Task: estimate the HSE06@PBE result for cubic perovskite CsCdF3 (Pm-3m) (+3.6% uniaxial strain along [001]).
Answer: computed Eg^dir 6.444 eV

Q: What does PBE+SOC give for cubic GeS (Fm-3m) (remark: doubtful: the gap is so narrow that the bands may be crossed or inverted)?
A: The computed Eg^dir is 0.051 eV.
Experiment gives GeS (Pnma) a smallest direct gap of 1.6 eV (single crystal, room-temperature absorption).

Q: What does HSE06@PBE give for monoclinic ZrSi5N8 (Pm)?
A: The computed Eg^dir is 4.079 eV.

Q: What does DFT (PBE) give for CsCl-type CsI?
A: The computed Eg^dir is 3.877 eV.
As measured, CsI (Pm-3m) has a band gap of 6.3 eV (B2 (CsCl-type)).

Task: estimate the hybrid DFT (HSE06) result for ScAlN2 (P4/mmm).
Answer: computed Eg^dir 1.824 eV

Task: estimate the HSE06@PBE result for WMoO6 (P21/m) (+1% biaxial strain in the (001) plane).
Answer: computed Eg^dir 1.763 eV

Task: estimate the revTPSS result for Mg3ZnO4 (P3m1).
Answer: computed Eg^dir 2.023 eV

Task: estimate the GW (G0W0 from PBE) result for Ga3AlAs4 (P3m1) (+2.4% uniaxial strain along [0001]).
Answer: computed Eg^dir 1.238 eV
In experiments on Ga0.75Al0.25As (alloy, F-43m), the band gap is 1.81 eV (film, 300 K, direct, reflectivity).